Calculated properties

We ran r2SCAN on orthorhombic barium yttrium oxide [#62] and found that its share of the positive part of the expansion at 300 K that modes with a negative Grüneisen parameter cancel, by r2SCAN is 0.00 %, its mean linear thermal expansion at 300 K in the full quasi-harmonic approximation by r2SCAN is 10.0 10⁻⁶/K and its mismatch between 5 × 10⁻⁶/K and the mean linear thermal expansion from 300 to 1000 K by r2SCAN is 5.55 10⁻⁶/K. In the lab, it shows a linear thermal expansion coefficient of 10.8 10⁻⁶/K (polycrystal, 88% dense, 300 to 1000 K, dilatometry).
When orthorhombic YNi5Ge3 [#62] is calculated with r2SCAN, the share of the positive part of the expansion at 300 K that modes with a negative Grüneisen parameter cancel, by r2SCAN is 0.00 %, the mean linear thermal expansion at 300 K in the full quasi-harmonic approximation by r2SCAN is 12.3 10⁻⁶/K and the thermal stress on silicon for each kelvin (from the expansion by r2SCAN) is 2.06 MPa/K.
We ran r2SCAN on rhombohedral NiSn(BO3)2 [#148] and found that its share of the positive part of the expansion at 300 K that modes with a negative Grüneisen parameter cancel, by r2SCAN is 0.00 %, its mean linear thermal expansion at 300 K in the full quasi-harmonic approximation by r2SCAN is 6.2 10⁻⁶/K and its adiabatic warming under pressure at 300 K by r2SCAN is 2.02 K/GPa.
When zirconium tin carbide MAX phase [#194] is calculated with r2SCAN, the share of the positive part of the expansion at 300 K that modes with a negative Grüneisen parameter cancel, by r2SCAN is 0.00 % and the mean linear thermal expansion at 300 K in the full quasi-harmonic approximation by r2SCAN is 8.0 10⁻⁶/K. Measurements on Zr2SnC (P63/mmc) find a linear thermal expansion coefficient of 8.3 10⁻⁶/K (211 MAX phase, polycrystal, dilatometry).
We ran r2SCAN on orthorhombic Zr2Co2Ga [#71] and found that its share of the positive part of the expansion at 300 K that modes with a negative Grüneisen parameter cancel, by r2SCAN is 0.00 % and its mean linear thermal expansion at 300 K in the full quasi-harmonic approximation by r2SCAN is 9.8 10⁻⁶/K.
We ran r2SCAN on rhombohedral Ca3MoO6 [#148] and found that its share of the positive part of the expansion at 300 K that modes with a negative Grüneisen parameter cancel, by r2SCAN is 3 % and its mean linear thermal expansion at 300 K in the full quasi-harmonic approximation by r2SCAN is 8.6 10⁻⁶/K.
When tetragonal Cu2InAlSe4 [#82] is calculated with r2SCAN, the share of the positive part of the expansion at 300 K that modes with a negative Grüneisen parameter cancel, by r2SCAN is 12 %, the mean linear thermal expansion at 300 K in the full quasi-harmonic approximation by r2SCAN is 9.6 10⁻⁶/K, the highest thermal expansion in any direction at 300 K by r2SCAN is 9.8 10⁻⁶/K, the lowest thermal expansion in any direction at 300 K by r2SCAN is 7.6 10⁻⁶/K and the thermal expansion along the least expanding axis at 300 K by r2SCAN is 7.6 10⁻⁶/K.
When orthorhombic MgCoNi [#38] is calculated with r2SCAN, the share of the positive part of the expansion at 300 K that modes with a negative Grüneisen parameter cancel, by r2SCAN is 0.00 %, the mean linear thermal expansion at 300 K in the full quasi-harmonic approximation by r2SCAN is 13.5 10⁻⁶/K and the thermal stress on silicon for each kelvin (from the expansion by r2SCAN) is 2.27 MPa/K.
When triclinic SrV4O10 [#2] is calculated with r2SCAN, the share of the positive part of the expansion at 300 K that modes with a negative Grüneisen parameter cancel, by r2SCAN is 5 %, the mean linear thermal expansion at 300 K in the full quasi-harmonic approximation by r2SCAN is 6.6 10⁻⁶/K and the thermoelastic relaxation strength at 300 K by r2SCAN is 4.27 parts per thousand.
We ran r2SCAN on orthorhombic Sc2CdN [#59] and found that its share of the positive part of the expansion at 300 K that modes with a negative Grüneisen parameter cancel, by r2SCAN is 0.00 % and its mean linear thermal expansion at 300 K in the full quasi-harmonic approximation by r2SCAN is 11.8 10⁻⁶/K.
We ran r2SCAN on Ga2GeS [I-42d] and found that its share of the positive part of the expansion at 300 K that modes with a negative Grüneisen parameter cancel, by r2SCAN is 3 %, its mean linear thermal expansion at 300 K in the full quasi-harmonic approximation by r2SCAN is 9.3 10⁻⁶/K and its thermoelastic relaxation strength at 300 K by r2SCAN is 7.93 parts per thousand.
When tetragonal Sc2NiGa8 [#123] is calculated with r2SCAN, the share of the positive part of the expansion at 300 K that modes with a negative Grüneisen parameter cancel, by r2SCAN is 0.00 %, the mean linear thermal expansion at 300 K in the full quasi-harmonic approximation by r2SCAN is 18.5 10⁻⁶/K and the product of Young's modulus and the square of r2SCAN's mean linear expansion at 300 K is 33.5 J/(m³ K²).
We ran r2SCAN on orthorhombic Y4Ni3Zn [#25] and found that its share of the positive part of the expansion at 300 K that modes with a negative Grüneisen parameter cancel, by r2SCAN is 0.00 % and its mean linear thermal expansion at 300 K in the full quasi-harmonic approximation by r2SCAN is 12.8 10⁻⁶/K.
We ran r2SCAN on cubic Co20Al3B6 [#225] and found that its share of the positive part of the expansion at 300 K that modes with a negative Grüneisen parameter cancel, by r2SCAN is 0.00 % and its mean linear thermal expansion at 300 K in the full quasi-harmonic approximation by r2SCAN is 13.2 10⁻⁶/K.
When monoclinic ordered TiSn0.25Si0.75 [#11] is calculated with r2SCAN, the share of the positive part of the expansion at 300 K that modes with a negative Grüneisen parameter cancel, by r2SCAN is 0.00 % and the mean linear thermal expansion at 300 K in the full quasi-harmonic approximation by r2SCAN is 9.6 10⁻⁶/K.
We ran r2SCAN on rhombohedral Ba2Hf7O16 [#148] and found that its share of the positive part of the expansion at 300 K that modes with a negative Grüneisen parameter cancel, by r2SCAN is 0.00 %, its mean linear thermal expansion at 300 K in the full quasi-harmonic approximation by r2SCAN is 7.5 10⁻⁶/K, its highest thermal expansion in any direction at 300 K by r2SCAN is 7.7 10⁻⁶/K, its lowest thermal expansion in any direction at 300 K by r2SCAN is 6.4 10⁻⁶/K and its thermal expansion along the least expanding axis at 300 K by r2SCAN is 6.4 10⁻⁶/K.
When cubic Y3InN [#221] is calculated with r2SCAN, the share of the positive part of the expansion at 300 K that modes with a negative Grüneisen parameter cancel, by r2SCAN is 0.00 % and the mean linear thermal expansion at 300 K in the full quasi-harmonic approximation by r2SCAN is 9.3 10⁻⁶/K.
When rhombohedral Ti2Al4C5 [#166] is calculated with r2SCAN, the share of the positive part of the expansion at 300 K that modes with a negative Grüneisen parameter cancel, by r2SCAN is 0.00 % and the mean linear thermal expansion at 300 K in the full quasi-harmonic approximation by r2SCAN is 7.5 10⁻⁶/K.
We ran r2SCAN on monoclinic Hf2Se3 [#9] and found that its share of the positive part of the expansion at 300 K that modes with a negative Grüneisen parameter cancel, by r2SCAN is 0.00 %, its mean linear thermal expansion at 300 K in the full quasi-harmonic approximation by r2SCAN is 10.8 10⁻⁶/K and its mismatch between 21 × 10⁻⁶/K and the mean linear thermal expansion at 300 K by r2SCAN is 10.7 10⁻⁶/K.
When orthorhombic ErNi5B2 [#71] is calculated with r2SCAN, the share of the positive part of the expansion at 300 K that modes with a negative Grüneisen parameter cancel, by r2SCAN is 0.00 % and the mean linear thermal expansion at 300 K in the full quasi-harmonic approximation by r2SCAN is 10.6 10⁻⁶/K.
When tetragonal Mn11Pd21 [#123] is calculated with r2SCAN, the share of the positive part of the expansion at 300 K that modes with a negative Grüneisen parameter cancel, by r2SCAN is 0.00 % and the mean linear thermal expansion at 300 K in the full quasi-harmonic approximation by r2SCAN is 14.6 10⁻⁶/K.
When WC-type vanadium(III) nitride is calculated with r2SCAN, the share of the positive part of the expansion at 300 K that modes with a negative Grüneisen parameter cancel, by r2SCAN is 0.00 % and the mean linear thermal expansion at 300 K in the full quasi-harmonic approximation by r2SCAN is 4.9 10⁻⁶/K. In experiments on VN (fcc, Fm-3m), the linear thermal expansion coefficient is 8.1 10⁻⁶/K.
When cubic Fe5Co3 [#229] is calculated with r2SCAN, the share of the positive part of the expansion at 300 K that modes with a negative Grüneisen parameter cancel, by r2SCAN is 0.00 % and the mean linear thermal expansion at 300 K in the full quasi-harmonic approximation by r2SCAN is 9.7 10⁻⁶/K.
When tetragonal Sc3S4 [#139] is calculated with r2SCAN, the share of the positive part of the expansion at 300 K that modes with a negative Grüneisen parameter cancel, by r2SCAN is 0.00 % and the mean linear thermal expansion at 300 K in the full quasi-harmonic approximation by r2SCAN is 11.5 10⁻⁶/K.